Simulation summary

CdKSb [Pbca, No. 61], temperature: 300 by Boltzmann equation in PET-MAD, on a structure that the potential relaxed and DFT didn't → mean lattice thermal conductivity at 300 K by the Boltzmann equation in a learned potential 0.80 W/(m K), lattice thermal conductivity in its best direction at 300 K by the Boltzmann equation in a learned potential 0.88 W/(m K), lattice thermal conductivity in its worst direction at 300 K by the Boltzmann equation in a learned potential 0.69 W/(m K), ratio of the best direction's lattice thermal conductivity to the worst's at 300 K by the Boltzmann equation in a learned potential 1.26, mean lattice thermal conductivity with one isotope of each element at 300 K by the Boltzmann equation in a learned potential 0.80 W/(m K), mean width of the phonons, as a share of their frequency, at 300 K by the Boltzmann equation in a learned potential 3.60 % [experiment: CdKSb (P4/nmm): thermal conductivity 0.82 W/(m K) (polycrystal, 300 K, less the electrons' part)]
MgCa4S5 [I4/mmm, No. 139] by r2SCANh → energy of formation -2.30 eV per atom
V2F5 [C2/c, No. 15] by HSE06 → computed band gap 1.67 eV
Ta7Ti5C8 [R3m, No. 160] by r²SCAN → energy of formation -0.86 eV per atom
Sc9Ti3Mo8Ge4Si12 [Pm] by r²SCAN → density 5.56 g/cm³, energy above competing phases 47 meV/atom, cohesive energy 5.38 eV/atom, states at Fermi level 0.33 per eV per atom
Zr2MgB4C [R-3m, No. 166] by phonons alone in r2SCAN, at 300 K → mean free path of electrons at 300 K in r2SCAN 13.7 nm
Sn3As4 [P-43m, No. 215], temperature: 900, bands: hse06, carriers: holes, doping: 19 by AMSET without the carriers' screening of phonons (r2SCAN's bands fitted to HSE06's, with spin-orbit coupling) → Seebeck coefficient with 10¹⁹ holes per cm³ at 900 K by AMSET 542 μV/K, peak power factor with holes at 900 K by AMSET 95.2 μW/(cm K²), peak power factor with holes at 900 K by AMSET along the best axis 95.2 μW/(cm K²), ratio of the best axis's peak power factor with holes at 900 K by AMSET to the worst axis's at that doping 1.0, peak figure of merit with holes at 900 K for an assumed lattice 3.23
AlCu2Sr [P6_3/mmc, No. 194] by PBEsol → volume 20.6 Å³ per atom
SrCaO4 [C2, No. 5] by TASK → computed band gap 4.27 eV
ε-Cu3Sn [Pmmn] by r²SCAN → phonon-limited resistivity at 300 K along the best direction in r2SCAN 5.47 μΩ cm, ratio of the highest to the lowest resistivity by direction in r2SCAN 1.28, phonon-limited resistivity at 77 K by Ziman's formula in r2SCAN 1.16 μΩ cm, rise of the phonon-limited resistivity with temperature at 300 K in r2SCAN 0.350 % per K, Drude lifetime of the electrons at 300 K in r2SCAN 14.1 fs, plasma energy in r2SCAN 7.49 eV
Tl2SiF6(10-11) surface [P6_3mc, No. 186] by r2SCAN+rVV10 → surface energy 0.30 J/m²
Ir2CrO6 [P4_2/mnm, No. 136] by r2SCAN+U → density 9.49 g/cm³, energy above competing phases -10 meV/atom, states at Fermi level 0.24 per eV per atom
Al2CuNi [Fm-3m, No. 225] by r²SCAN → net moment 0.00 μB per atom
LiMoOBrF4 [P1] by rev-vdW-DF2 → volume 15.3 Å³ per atom
Be2SiO4 [I-42d, No. 122] by r²SCAN → density 3.21 g/cm³, energy above competing phases 75 meV/atom, cohesive energy 6.29 eV/atom [experiment: Be2SiO4 (phenakite, R-3): density 2.99 g/cm³ (mineral specific gravity)]
Sn5MgY2CaSr3O18(101) surface [P2_1/m, No. 11] by r²SCAN → surface energy 1.26 J/m²
SnBeLi2Te4 [Pc, No. 7] by r2SCAN+rVV10 → energy of formation -0.62 eV per atom
ZrHfS6 [Pm, No. 6] by HSE06 → computed least direct gap 2.02 eV
Mo2WO6 [P4_2/mnm, No. 136], temperature: 300, mass of: W, mass: 96.0 by Boltzmann equation in r2SCAN+U, with W's mass set to 96 → mean width of the phonons, as a share of their frequency, at 300 K by the Boltzmann equation in r2SCAN+U, with one element's mass changed 0.90 %, share of the lattice thermal conductivity that is tunnelling between modes at 300 K by the Boltzmann equation in r2SCAN+U, with one element's mass changed 1.52 %, share of the heat-carrying phonons' scattering that is by four-phonon collisions at 300 K by the Boltzmann equation in r2SCAN+U, with one element's mass changed 2.9 %, free path beyond which half of the heat is carried at 300 K by the Boltzmann equation in r2SCAN+U, with one element's mass changed 96.3 nm
Cd4MgCeBa3LiAs7 [R3m, No. 160] by HSE06 → lattice thermal conductivity in its best direction at 300 K by the Boltzmann equation in HSE06 3.10 W/(m K)
GaTeI [P3m1], carriers: electrons, per-atom: 0.05 by r²SCAN → superconducting temperature with 0.05 electrons per atom in r2SCAN 4.0 K, superconducting temperature by anisotropic theory with 0.05 electrons per atom in r2SCAN 4.1 K, electron-phonon coupling λ with 0.05 electrons per atom in r2SCAN 0.76, logarithmic mean energy of the phonons that couple with 0.05 electrons per atom in r2SCAN 8.5 meV
shandite SnInCo3S2 by strained cells' levels (r2SCAN, without spin-orbit coupling) → electrons' deformation potential 1.6 eV
GaTi4C3 MAX phase by r²SCAN → volume 11.9 Å³ per atom
TmTh2Pt2AgSn3 [P3m1], temperature: 300, carriers: holes, doping: 19 by strained cells' stresses (r2SCAN+rVV10) → longitudinal modulus, as AMSET was given it 166 GPa